We ran optB88-vdW on CdI2-type hafnium(IV) selenide and found that its volume per atom is 25.7 Å³/atom.

When Sr$_{2}$GeTiO$_{6}$ [P$\bar{3}$m1] is calculated with SevenNet-l3i5 (machine-learned potential), the C$_{11}$ is 134.5 GPa, the C$_{12}$ is 41.18 GPa, the C$_{13}$ is 12.94 GPa, the C$_{33}$ is 290.5 GPa and the C$_{44}$ is -7.54 GPa.

We ran DFT (PBEsol) on a sheet of MnZnPCl (remark: not the ground state) and found that its maximum site-projected spin moment is 4.249 Bohr magnetons.

When spinel magnesium gallium oxide [Fd$\bar{3}$m] (P = 6 GPa) is calculated with PBEsol+D3(BJ), the calculated direct band gap is 3.544 eV.

We ran PET-OMat-S (machine-learned potential) on NiCoMoTi [F$\bar{4}$3m] and found that its B$_{0}$ is 189 GPa.

We ran BKS (force field) on α-quartz silicon(IV) oxide [P3$_{2}$21] and found that its E − E(C2/c) is -47.29 meV atom⁻¹.

When antiperovskite NiFe$_{3}$N is calculated with CHGNet 0.3.0 (machine-learned potential), the volume per atom is 10.6 Å³/atom.

When MoTaTe$_{4}$ [P$\bar{6}$m2] is calculated with rev-vdW-DF2, the volume per atom is 26.1 Å³/atom.

We ran MS2 on LiAgS [F-43m] and found that its formation energy is -0.65 eV/atom.

When Rh$_{2}$CuO$_{4}$ [Fd$\bar{3}$m] (P = 6 GPa) is calculated with PW91+U, the maximum site-projected spin moment is 0.196 Bohr magnetons. When Rh2CuO4 (tetragonally distorted spinel, I41/amd) at ambient pressure is measured, the ordered moment is 0.56 μB (powder, for Cu, 4 K, neutron scattering).

We ran DFT (PBEsol) on CuPt-ordered GaP$_{0.5}$As$_{0.5}$ [R3m] ((0001) plane strained biaxially by -1%) and found that its strain along the (0001) plane normal is 0.465 %.

We ran r2SCAN meta-GGA on NiCoW$_{4}$ [R$\bar{3}$m] (P = 9 GPa) and found that its magnetization M is 0.26 μ_B/atom.

When ordered W$_{0.25}$Mo$_{0.75}$Se$_{2}$ [P$\bar{6}$m2] is calculated with rev-vdW-DF2, the volume per atom is 20.9 Å³/atom.

We ran SevenNet-l3i5 (machine-learned potential) on elpasolite CrKRb$_{2}$F$_{6}$ and found that its volume per atom is 18.2 Å³/atom. In experiments on it, the volume is 17.14 Å³/atom (diffraction).

When CoIr$_{2}$Ru [C2/m] ((001) plane strained biaxially by +1.6%) is calculated with BLYP, the density of states within about 0.2 eV of the Fermi energy is 1.202 states/eV per atom, the Fermi-surface average of v$_{F}$ is 4.139 10⁵ m/s, the spin polarization P close to the Fermi level is -9.73 % and the maximum site-projected spin moment is 1.203 Bohr magnetons.

When AlCuSiSe$_{4}$ [Ama2] is calculated with r2SCAN meta-GGA (remark: doubtful: it includes the strain energy of another functional's geometry), the formation energy is -0.49 eV/atom.

When Sc$_{2}$ZnO$_{4}$ spinel ((001)-plane biaxial strain: +2%, cell clamped out of plane) is calculated with B3LYP, the calculated band gap is 5.07 eV.

When tetragonal lead(II) titanate is calculated with MACE-MPA-0 (machine-learned potential) (remark: doubtful: it relaxed to a cell whose proportions differ from the given one's by over 8%), the formation energy is -2.48 eV/atom. Measurements on it find a formation enthalpy of -286.5 kcal/mol (distorted CaTiO3 type, 298 K).

We ran DFT (PBE) on lithium metatantalate [Amm2] and found that its ρ$_{calc}$ is 6.229 g/cc, its mean NN distance is 1.907 angstrom, its a is 3.924 angstrom, its unit cell dimension b is 5.524 angstrom, its unit cell dimension c is 5.802 angstrom and its mean Li-site bond distance (CN = 12) is 2.799 angstrom. Experiment gives LiTaO3 (trigonal, R3c) a density of 7.454 g/cm³ (298 K, X-ray density).

When Sn$_{2}$ZrBa$_{3}$O$_{9}$ [Cmmm] ((001) plane strained biaxially by -0.75%) is calculated with DFT (PBE), the E$_{strain}$ is 1.723 meV atom⁻¹ and the mean in-plane stress σ$_{∥}$ (positive = tensile) is -2.293 GPa.

We ran PET-OMAD-S (machine-learned potential) on Ga$_{4}$NP$_{3}$ [P$\bar{4}$m2] (shear strain of +4.5% between the [100] and [001] directions) and found that its E$_{strain}$ is 7.355 meV atom⁻¹ and its shear stress component is 2.967 GPa.

We ran DFT (PBE) on MnP-type nickel monogermanide ((010)-plane biaxial strain: +2%, cell clamped out of plane) and found that its density of states within about 0.2 eV of the Fermi energy is 0.354 states/eV per atom, its E$_{strain}$ is 8.950 meV atom⁻¹ and its mean in-plane stress σ$_{∥}$ (positive = tensile) is 5.355 GPa.

We ran rigid-ion Morse (force field) on ordered Mg$_{0.375}$Zn$_{0.625}$O [P3m1] (ordered, space group P3m1, 38% unlike pairs) and found that its volume per atom is 11.8 Å³/atom.

When InB$_{7}$N$_{8}$ [P$\bar{6}$m2] is calculated with PET-OMAD-S (machine-learned potential) (remark: doubtful: it includes the strain energy of another functional's geometry), the formation energy is 0.09 eV/atom.

We ran DFT (PBEsol) on ordered InP$_{0.6}$As$_{0.4}$ [R3m] (P = 3 GPa) and found that its volume per atom is 25.3 Å³/atom.

We ran DFT (PBE) on Cd$_{3}$Pd [Pm$\bar{3}$m] (using the ZrCd$_{3}$ cell parameters) and found that its B$_{0}$ is 40 GPa.

When WSSe [P$\bar{3}$m1] ((0001) plane strained biaxially by +1%) is calculated with HSE06@PBE, the calculated band gap is 0.67 eV. Experimentally, WSSe (P3m1) has an optical gap of 1.89 eV (film, 1 layer, 4 K, reflectance contrast and photoluminescence).

We ran DFT (PBEsol) on Ni$_{6}$CoMn [P4/mmm] ((001) plane strained biaxially by +0.8%) and found that its strain along the (001) plane normal is -0.912 %.

We ran GW (G₀W₀@PBE) on HfGaN$_{2}$F [P$\bar{6}$m2] and found that its calculated band gap is 2.44 eV.

When fcc cobalt metal ((001)-plane biaxial strain: +2.4%, cell clamped out of plane) is calculated with r2SCAN meta-GGA, the magnetization M is 1.87 μ_B/atom. In the lab, unstrained Co (close-packed cubic, Fm-3m) shows a saturation moment per atom of 1.7 μB.

We ran LAK on ordered Sn$_{0.5}$Ge$_{0.5}$ [P6$_{3}$mc] (remark: doubtful: it includes the strain energy of another functional's geometry) and found that its E − E(F222) is -389.5 meV atom⁻¹.

We ran DFT (PBE) on Bi$_{2}$Mn$_{2}$Ba [I4/mmm] (using the BaMn$_{2}$Sb$_{2}$ cell parameters) and found that its density of states within about 0.2 eV of the Fermi energy is 0.855 states/eV per atom, its spin polarization P close to the Fermi level is -47.38 % and its maximum site-projected spin moment is 3.329 Bohr magnetons. Experimentally, unstrained Bi2Mn2Ba (ThCr2Si2-type, I4/mmm) has an ordered moment of 3.83 μB (single crystal, for Mn, 4 K, single-crystal neutron diffraction).